HgBr2 [Cmc21] | r2SCAN+D3(BJ) | lattice constant b 6.874 Å | lattice constant c 12.52 Å | density 6.189 g/cm³ [expt.: a = 4.628, b = 6.802, c = 12.476 Å (diffraction, on the paper's own axes), density = 6.109 g/cm³ (rhombic, 298 K)]
monoclinic C8H18N2O4 [C2/m] | r2SCAN+D3(BJ) (remark: doubtful: two programs disagree under rVV10) | lattice constant b 6.847 Å [expt.: a = 13.17, b = 7.182, c = 5.798 Å (single crystal, 298 K, single-crystal X-ray diffraction, on the paper's own axes)]
monoclinic Fe5CoNi [Cm], -4.5% biaxial strain in the (100) plane | r2SCAN meta-GGA | lattice constant b 2.714 Å | lattice constant c 6.058 Å | density 8.431 g/cm³ | mean distance to the nearest neighbour 2.397 Å | shortest distance from Ni to its first shell of neighbours 2.408 Å | strain normal to the (100) plane 6.343 %
ScAu3O6 [P-1] | r2SCAN meta-GGA | lattice constant b 5.738 Å | lattice constant c 5.855 Å | density 8.969 g/cm³
orthorhombic Si2CSn [Pmm2], at 4.5 GPa | r2SCAN meta-GGA | lattice constant b 4.456 Å | lattice constant c 7.059 Å | density 4.830 g/cm³ | mean distance to the nearest neighbour 2.179 Å | longest distance from C to its first shell of neighbours 2.229 Å | change in volume -7.891 %
triclinic C24H18N6 [P-1], at 1.5 GPa | r2SCAN+D3(BJ) | lattice constant b 8.144 Å | density 1.531 g/cm³ | mean distance to the nearest neighbour 1.153 Å | shortest distance from C to its first shell of neighbours 1.079 Å | longest distance from C to its first shell of neighbours 1.489 Å | change in volume -8.938 % [expt.: C24H18N6 (P-1): a = 6.899, b = 8.655, c = 9.67 Å (single crystal, 298 K, single-crystal X-ray diffraction, on the paper's own axes)]
CoNiSi2 [Pmc21] | r2SCAN meta-GGA | lattice constant b 5.775 Å | lattice constant c 5.181 Å | density 6.188 g/cm³ | mean distance to the nearest neighbour 2.259 Å | shortest distance from Si to its first shell of neighbours 2.245 Å | longest distance from Si to its first shell of neighbours 2.589 Å
C6H9BF3NO [P21/c] | r2SCAN+D3(BJ) (remark: doubtful: two programs disagree under rVV10) | lattice constant b 7.366 Å [expt.: a = 7.575, b = 7.524, c = 13.589 Å (98 K, X-ray diffraction, on the paper's own axes)]
C4H5BrN2O [P-1], at 4 GPa | r2SCAN+D3(BJ) | lattice constant b 6.605 Å | lattice constant c 6.572 Å | density 2.502 g/cm³ | mean distance to the nearest neighbour 1.224 Å | shortest distance from H to its first shell of neighbours 1.007 Å | longest distance from H to its first shell of neighbours 1.091 Å
orthorhombic InRuGa [Cmcm] | r2SCAN meta-GGA (remark: doubtful) | lattice constant b 9.123 Å | mean distance from the In site to its 14 nearest neighbours 2.963 Å
SeO2 [P212121] | HSE06+D3 (remark: doubtful: two programs disagree under rev-vdW-DF2) | lattice constant b 5.225 Å
monoclinic InSH [Pm] | rev-vdW-DF2 (remark: doubtful) | lattice constant b 10.48 Å
triclinic Au2N4TeSe [P1] | r2SCAN+D3(BJ) (remark: doubtful: two programs disagree under rev-vdW-DF2) | lattice constant b 6.344 Å
AlIn2Sb3 [Imm2] | r2SCAN meta-GGA (remark: doubtful: the cell may not be fully relaxed) | lattice constant b 35.37 Å | lattice constant c 6.081 Å | shortest distance from Al to its first shell of neighbours 2.812 Å | longest distance from Al to its first shell of neighbours 3.723 Å
triclinic C16H22O8 [P-1] | r2SCAN+D3(BJ) | lattice constant b 7.509 Å | lattice constant c 9.187 Å | density 1.370 g/cm³ | mean distance to the nearest neighbour 1.143 Å | shortest distance from O to its first shell of neighbours 1.208 Å | longest distance from O to its first shell of neighbours 1.459 Å [expt.: a = 7.752, b = 9.354, c = 6.814 Å (293 K, X-ray diffraction, on the paper's own axes)]
monoclinic C5H8N4O4 [Cc], at 2 GPa | r2SCAN+D3(BJ) | lattice constant b 4.779 Å | lattice constant c 9.793 Å | density 1.787 g/cm³ | mean distance to the nearest neighbour 1.115 Å | shortest distance from N to its first shell of neighbours 1.009 Å | longest distance from N to its first shell of neighbours 1.050 Å [expt.: C5H8N4O4 (Cc): a = 16.047, b = 5.028, c = 10.388 Å (single crystal, 100 K, single-crystal X-ray diffraction, on the paper's own axes)]